1. tetragonal Sm₄Co₃Hg₈Ga₈ (space group No. 123): PBE atomic volume 20.8 Å³/atom
2. cubic MnRhNiPb (space group No. 216): PET-OMat-S (machine-learned potential) atomic volume 15.7 Å³/atom
3. orthorhombic CuIn₂ (space group No. 71): PBEsol atomic volume 19.9 Å³/atom
4. ZrS2 (space group Fd-3m): PBEsol atomic volume 22.7 Å³/atom
5. hexagonal aluminum nitride (space group No. 194): PET-MAD-S 1.6 (machine-learned potential) atomic volume 8.4 Å³/atom; vs experiment: AlN (P63mc): volume 10.43 Å³/atom (diffraction)
6. rhombohedral PbTiCl₆ (space group No. 146), (0001)-plane biaxial strain: +3%: rev-vdW-DF2 atomic volume 28.6 Å³/atom
7. rhombohedral SrIn₂HfO₆ (space group No. 155), under 12 GPa: PET-MAD-S 1.6 (machine-learned potential) atomic volume 12.3 Å³/atom
8. trigonal Mg₃SbBi (space group No. 156), (0001)-plane biaxial strain: +1.6%: r2SCAN atomic volume 27.7 Å³/atom
9. beta-Si3N4 (space group P63/m), +0.75% uniaxial strain along [0001]: PET-OMat-S (machine-learned potential) atomic volume 10.7 Å³/atom; vs experiment: unstrained Si3N4 (P63/m): volume 10.39 Å³/atom (150 K, diffraction)
10. Hf2SnSiO8 (space group I-4m2), +2.4% uniaxial strain along [110]: r2SCAN atomic volume 12.0 Å³/atom
11. tetragonal trimolybdenum phosphide (space group No. 121): MACE-MPA-0 (machine-learned potential) atomic volume 14.3 Å³/atom; vs experiment: volume 14.46 Å³/atom (173 K, diffraction)
12. rhombohedral TiNbCN (space group No. 160): rev-vdW-DF2 atomic volume 10.5 Å³/atom
13. monoclinic ZrPt₃Si₄ (space group No. 6): PBEsol atomic volume 15.9 Å³/atom
14. monoclinic LaScTaNbO₈ (space group No. 3): MACE-MPA-0 (machine-learned potential) atomic volume 13.2 Å³/atom
15. rhombohedral Na₂TaNbO₆ (space group No. 146), uniaxial [0001] strain of +0.5%: PBE atomic volume 12.3 Å³/atom
16. trigonal Cd₄Zn₄S₇Se (space group No. 156): Stillinger-Weber (force field) atomic volume 22.6 Å³/atom